1. BaCr(AsO4)2 [C2/m]: r2SCAN+U max. phonon frequency 911 cm^-1, phonon band centre 394 cm^-1, ΘD from the first moment of the phonon DOS 756 K, largest frequency gap in the phonon band structure 127 cm^-1, zero-point vibrational energy 73.2 meV per atom, specific heat cv at 298 K 0.466 kJ/(kg K)
2. La3HfSb5 (lanthanum hafnium antimonide) [#193]: r2SCAN+rVV10 max. phonon frequency 172 cm^-1, phonon band centre 107 cm^-1, ΘD from the first moment of the phonon DOS 206 K, largest frequency gap in the phonon band structure 0 cm^-1, zero-point vibrational energy 20.0 meV per atom, specific heat cv at 298 K 0.182 kJ/(kg K) [measured: Debye temperature 232 K (calorimetric, relaxation calorimetry)]
3. Ag2MnSnSe4 (silver manganese tin selenide) [#31]: r2SCAN+rVV10 (remark: may be too low, without LO-TO splitting) max. phonon frequency 250 cm^-1
4. AgMn2SnSe4 [I-42m]: r2SCAN+rVV10 (remark: has imaginary modes; may be too low, without LO-TO splitting) max. phonon frequency 221 cm^-1
5. SO3 [#14]: r2SCAN+rVV10 max. phonon frequency 1532 cm^-1, highest Γ-point LO phonon wavenumber 1532 cm^-1, phonon band centre 551 cm^-1, ΘD from the first moment of the phonon DOS 1058 K, largest frequency gap in the phonon band structure 355 cm^-1, zero-point vibrational energy 102.6 meV per atom
6. Sr4Cr3O9 (strontium chromium oxide) [#1]: r2SCAN+U max. phonon frequency 687 cm^-1, phonon band centre 325 cm^-1, ΘD from the first moment of the phonon DOS 623 K, largest frequency gap in the phonon band structure 0 cm^-1, zero-point vibrational energy 60.4 meV per atom, specific heat cv at 298 K 0.488 kJ/(kg K)
7. LaY7O12 (lanthanum yttrium oxide) [#15]: r2SCAN meta-GGA max. phonon frequency 614 cm^-1, highest Γ-point LO phonon wavenumber 614 cm^-1, phonon band centre 311 cm^-1, ΘD from the first moment of the phonon DOS 596 K, largest frequency gap in the phonon band structure 24 cm^-1, zero-point vibrational energy 57.8 meV per atom
8. perovskite HoScO3: r2SCAN meta-GGA max. phonon frequency 705 cm^-1, highest Γ-point LO phonon wavenumber 705 cm^-1, phonon band centre 335 cm^-1, ΘD from the first moment of the phonon DOS 643 K, largest frequency gap in the phonon band structure 13 cm^-1, zero-point vibrational energy 62.3 meV per atom
9. SrSb (strontium antimonide) [#189]: r2SCAN+rVV10 (remark: may be too low, without LO-TO splitting) max. phonon frequency 171 cm^-1
10. SrAg2F8 (strontium silver fluoride) [#97]: r2SCAN meta-GGA max. phonon frequency 631 cm^-1, highest Γ-point LO phonon wavenumber 631 cm^-1, phonon band centre 257 cm^-1, ΘD from the first moment of the phonon DOS 492 K, largest frequency gap in the phonon band structure 183 cm^-1, zero-point vibrational energy 47.7 meV per atom
11. Hf6CoBi2 [P-62m]: r2SCAN meta-GGA max. phonon frequency 212 cm^-1, phonon band centre 116 cm^-1, ΘD from the first moment of the phonon DOS 222 K, largest frequency gap in the phonon band structure 0 cm^-1, zero-point vibrational energy 21.5 meV per atom, specific heat cv at 298 K 0.141 kJ/(kg K)
12. SmMoO4Cl [#12]: r2SCAN meta-GGA max. phonon frequency 997 cm^-1, highest Γ-point LO phonon wavenumber 996 cm^-1, phonon band centre 328 cm^-1, ΘD from the first moment of the phonon DOS 630 K, largest frequency gap in the phonon band structure 342 cm^-1, zero-point vibrational energy 61.1 meV per atom
13. LaYV2O8 (lanthanum yttrium vanadium oxide) [#119]: r2SCAN meta-GGA max. phonon frequency 954 cm^-1, highest Γ-point LO phonon wavenumber 953 cm^-1, phonon band centre 377 cm^-1, ΘD from the first moment of the phonon DOS 723 K, largest frequency gap in the phonon band structure 258 cm^-1, zero-point vibrational energy 70.1 meV per atom
14. KCa(CO3)F [#187]: r2SCAN meta-GGA max. phonon frequency 1557 cm^-1, highest Γ-point LO phonon wavenumber 1557 cm^-1, phonon band centre 431 cm^-1, ΘD from the first moment of the phonon DOS 827 K, largest frequency gap in the phonon band structure 369 cm^-1, zero-point vibrational energy 80.2 meV per atom
15. RuNbO4 (ruthenium niobium oxide) [#109]: r2SCAN meta-GGA (remark: may be too low, without LO-TO splitting) max. phonon frequency 798 cm^-1
16. NdHO [P4/nmm]: r2SCAN meta-GGA max. phonon frequency 1134 cm^-1, highest Γ-point LO phonon wavenumber 1126 cm^-1, phonon band centre 478 cm^-1, ΘD from the first moment of the phonon DOS 917 K, largest frequency gap in the phonon band structure 186 cm^-1, zero-point vibrational energy 88.9 meV per atom
17. Ba2Te3 [P-1]: r2SCAN+rVV10 max. phonon frequency 147 cm^-1, highest Γ-point LO phonon wavenumber 147 cm^-1, phonon band centre 80 cm^-1, ΘD from the first moment of the phonon DOS 153 K, largest frequency gap in the phonon band structure 0 cm^-1, zero-point vibrational energy 14.8 meV per atom
18. Ag2CdSiTe4 [#121]: r2SCAN+rVV10 max. phonon frequency 359 cm^-1, highest Γ-point LO phonon wavenumber 359 cm^-1, phonon band centre 125 cm^-1, ΘD from the first moment of the phonon DOS 239 K, largest frequency gap in the phonon band structure 166 cm^-1, zero-point vibrational energy 23.2 meV per atom
19. Ca-Fe-Al compound CaFe4Al8 [#139]: r2SCAN meta-GGA max. phonon frequency 393 cm^-1, phonon band centre 247 cm^-1, ΘD from the first moment of the phonon DOS 474 K, largest frequency gap in the phonon band structure 0 cm^-1, zero-point vibrational energy 46.0 meV per atom, specific heat cv at 298 K 0.597 kJ/(kg K)
20. LaMgB3O7 [#67]: r2SCAN meta-GGA max. phonon frequency 1358 cm^-1, highest Γ-point LO phonon wavenumber 1357 cm^-1, phonon band centre 573 cm^-1, ΘD from the first moment of the phonon DOS 1100 K, largest frequency gap in the phonon band structure 0 cm^-1, zero-point vibrational energy 106.6 meV per atom
21. TiTaV2O6 (titanium tantalum vanadium oxide) [#1]: r2SCAN+U max. phonon frequency 712 cm^-1, highest Γ-point LO phonon wavenumber 712 cm^-1, phonon band centre 362 cm^-1, ΘD from the first moment of the phonon DOS 695 K, largest frequency gap in the phonon band structure 30 cm^-1, zero-point vibrational energy 67.3 meV per atom
22. TiO(IO3)2 [#36]: r2SCAN+rVV10 max. phonon frequency 883 cm^-1, highest Γ-point LO phonon wavenumber 883 cm^-1, phonon band centre 361 cm^-1, ΘD from the first moment of the phonon DOS 693 K, largest frequency gap in the phonon band structure 39 cm^-1, zero-point vibrational energy 67.2 meV per atom
23. Mg2ZrO4 (magnesium zirconium oxide) [#12]: r2SCAN meta-GGA max. phonon frequency 754 cm^-1, highest Γ-point LO phonon wavenumber 750 cm^-1, phonon band centre 384 cm^-1, ΘD from the first moment of the phonon DOS 736 K, largest frequency gap in the phonon band structure 0 cm^-1, zero-point vibrational energy 71.4 meV per atom
24. CsBe4(BO3)3 [Pnma]: r2SCAN meta-GGA max. phonon frequency 1499 cm^-1, highest Γ-point LO phonon wavenumber 1499 cm^-1, phonon band centre 622 cm^-1, ΘD from the first moment of the phonon DOS 1192 K, largest frequency gap in the phonon band structure 126 cm^-1, zero-point vibrational energy 115.6 meV per atom